{"compound": "TmNiAl2", "space_group": "Cmcm", "method": "PBEsol+DMFT at 600 K with a fixed double counting, paramagnetic", "remark": "4f levels left out; 4f moments left out", "energy gap from paramagnetic DMFT [eV]": 0.0, "DMFT mass enhancement": 1.04, "coefficient of the T-linear electronic heat capacity per formula unit in DMFT [mJ/(mol K²)]": 4.1, "largest single-axis instantaneous local moment from dynamical mean-field theory [μB]": 0.98, "DMFT long-time local moment along one axis in the paramagnetic state, maximum over sites [μB]": 0.01}
{"compound": "Li₂PtH₆ (lithium hexahydridoplatinate(IV))", "space_group": "Fm3̄m", "method": "DFT (r2SCAN)", "net spin moment [μB per atom]": 0.00}
{"compound": "FeBa₃SbO₇", "space_group": "Cmcm", "system": "transition: Néel", "method": "HSE06 fit to orders", "MFA antiferromagnetic ordering temperature T_N by total-energy mapping with the HSE06 hybrid functional [K]": 62, "Curie–Weiss temperature ΘCW from a spin-model fit to HSE06 energies of magnetic orders [K]": -117, "HSE06 spin-wave bandwidth from exchange constants fitted to magnetic orderings [meV]": 10, "spin-wave speed c from a spin model fitted to HSE06 energies of magnetic orderings [km/s]": 5.9}
{"compound": "Fe₆Ga intermetallic", "space_group": "C2/m", "system": "(110)-oriented surface", "method": "DFT (r2SCAN)", "surface energy [J m-2]": 2.35}
{"compound": "SrSi₇P₁₀", "space_group": "P1", "method": "hybrid DFT (HSE06)", "calculated smallest direct gap [eV]": 1.48}
{"compound": "Mn6Si2B", "space_group": "P-62m", "system": "(21-31) surface", "method": "DFT (r2SCAN)", "surface energy [J m-2]": 2.06}
{"compound": "chalcopyrite ZnSnP2", "space_group": "I-42d", "system": "(102) surface", "method": "DFT (r2SCAN)", "surface energy [J m-2]": 0.87}
{"compound": "Ti2VO6", "space_group": "P42/mnm", "method": "r2SCAN+U", "V/N [A^3/atom]": 10.2}
{"compound": "K2S", "space_group": "Fm-3m", "method": "hybrid DFT (HSE06)", "calculated band gap Eg [eV]": 3.36}
{"compound": "MgBe2Se3", "space_group": "Fdd2", "system": "start: HSE06", "method": "derived from G0W0 from HSE06", "ΔEg (G₀W₀ − HSE06) [eV]": 0.98}
{"compound": "beta-tellurium trioxide", "method": "DFT (r2SCAN)", "V/N [A^3/atom]": 11.5, "experiment": "volume 11.27 Å³/atom (diffraction)"}
{"compound": "NiAs-type SnPt", "method": "DFT (r2SCAN)", "modulus of rigidity [GPa]": 48, "E-modulus [GPa]": 130}
{"compound": "LiAlO₂ (lithium aluminate)", "space_group": "P4₁2₁2", "method": "DFT (r2SCAN)", "K0 [GPa]": 101}
{"compound": "Ca₂SnSe₄ (calcium tin selenide)", "space_group": "Cmmm", "method": "G0W0 with spin-orbit coupling", "calculated band gap Eg [eV]": 1.62}
{"compound": "Cs₂PdAs₂ (cesium palladium arsenide)", "space_group": "Cmcm", "method": "hybrid DFT (HSE06)", "calculated band gap Eg [eV]": 0.00}
{"compound": "AlLiGeSe₄", "space_group": "I4̄", "method": "r2SCAN+rVV10", "calculated band gap Eg [eV]": 2.14}
{"compound": "Mo₅B₆ (molybdenum boride)", "space_group": "Cmmm", "method": "DFT (r2SCAN)", "net spin moment [μB per atom]": 0.00}
{"compound": "Li2CdGeO4", "space_group": "Pmn21", "method": "AFQMC on cohesion (against r2SCAN)", "AFQMC correction to the cohesive energy [eV/atom]": 0.04}
{"compound": "KInSe₂ (potassium indium selenide)", "space_group": "I4/mcm", "method": "hybrid DFT (HSE06)", "calculated band gap Eg [eV]": 2.66, "experiment": "KInSe2 (C2/c): optical gap 2.71 eV (at an unstated temperature, from a Tauc plot of absorption, on a film)"}
{"compound": "HgZn₃Te₄ (mercury zinc telluride)", "space_group": "Pmn2₁", "method": "derived from G0W0 from HSE06", "ΔEg (G₀W₀ − HSE06) [eV]": 0.37}
{"compound": "ZnMnSe2", "space_group": "R3m", "method": "DFT (r2SCAN)", "E_f [eV/atom]": -0.88}
{"compound": "SmPt₂Si₂ (samarium platinum silicide)", "space_group": "P4/nmm", "system": "(113)-oriented surface", "method": "DFT (r2SCAN)", "surface energy [J m-2]": 1.48}
{"compound": "SrBi₂Se₄ (strontium bismuth selenide)", "space_group": "R3̄m", "method": "rev-vdW-DF2", "V/N [A^3/atom]": 29.5}
{"compound": "TiCoRuAl intermetallic", "space_group": "F4̄3m", "method": "DFT (r2SCAN)", "E_f [eV/atom]": -0.74}
{"compound": "Mn₂SiB₂", "space_group": "P4/mbm", "method": "DFT (r2SCAN)", "E_f [eV/atom]": -0.28}
{"compound": "Na2Se", "space_group": "P63/mmc", "method": "hybrid DFT (HSE06)", "calculated band gap Eg [eV]": 2.04}
{"compound": "HfMnGe (hafnium manganese germanide)", "space_group": "Pnma", "method": "DFT (r2SCAN)", "largest atomic magnetic moment [μB]": 3.31, "magnetic polarization J [T]": 0.00, "spin polarization ratio at the Fermi energy (absolute value) [%]": 0.00, "energy advantage of parallel spin alignment over the best alternative arrangement [meV per magnetic atom]": -34}
{"compound": "Rb₃AlO₃ (rubidium aluminum oxide)", "space_group": "C2/m", "method": "diffusion Monte Carlo on cohesion (with LDA's fixed nodes)", "DMC cohesive energy [eV/atom]": 4.15}
{"compound": "Ti₂TaSn intermetallic", "space_group": "Cmcm", "method": "r2SCAN+DMFT at 600 K with a fixed double counting", "proportion of states on the magnetic ions at the poorer edge of the DMFT band gap, defined as 0 if the gap is absent or set by a broad band [%]": 0.00}
{"compound": "Pd₄InSi (palladium indium silicide)", "space_group": "Pnma", "system": "(103)-oriented surface", "method": "DFT (r2SCAN)", "surface energy [J m-2]": 1.38}
{"compound": "Co₈Pt₃ intermetallic", "space_group": "C2/m", "method": "DFT (r2SCAN)", "density [g/cm^3]": 13.06, "decomposition energy ΔEd (compound minus competing phases) [meV atom⁻¹]": 54, "cohesive energy [eV/atom]": 5.05, "DOS(EF) [per eV per atom]": 0.79}
{"compound": "Lu₄Zr₃O₁₂ (lutetium zirconium oxide)", "space_group": "P1̄", "system": "(012̄)-oriented surface", "method": "DFT (r2SCAN)", "surface energy [J m-2]": 1.07}